Calculated properties

According to r2SCAN+U, Co$_5$Ca$_3$O$_{10}$ (space group Cm) has a maximum atomic magnetic moment μ$_{max}$ of 0.87 μ_B, a saturation magnetisation μ_0M_s of 0.06 T and a ferromagnetic stabilization energy relative to the lowest competing magnetic order of 2 meV per magnetic atom.
At the r²SCAN level, RhRuP$_2$O$_8$ (space group C2/m) shows a theoretical density of 5.06 g cm⁻³, a decomposition energy ΔE$_d$ (compound minus competing phases) of 29 meV atom⁻¹ and an E$_{coh}$ of 5.16 eV per atom.
At the r2SCAN+D4 level, CuCd(OH)4 (space group P21) shows a maximum atomic magnetic moment μ$_{max}$ of 0.69 μ_B, a saturation magnetisation μ_0M_s of 0.00 T and a ferromagnetic stabilization energy relative to the lowest competing magnetic order of -1 meV per magnetic atom.
At the LDA level, WLi$_2$S$_4$ (space group I-4) shows a theoretical density of 3.73 g cm⁻³.
According to HSE06, CrCl3 (space group C2/m) has a calculated E$_{gap}$ of 3.88 eV. When it is measured, the optical gap is 3.1 eV (monoclinic layered, optical transmission).
At the r²SCAN level, Ag$_4$PdEu (space group R3m) shows a calculated E$_{gap}$ of 0.00 eV.
According to HSE06, HfCdTeO$_6$ (space group R3) has a calculated minimum direct band gap of 4.14 eV.
At the r²SCAN level, Nb$_2$GdB$_6$ (space group P6$_3$/mmc) shows a bulk modulus B of 242 GPa.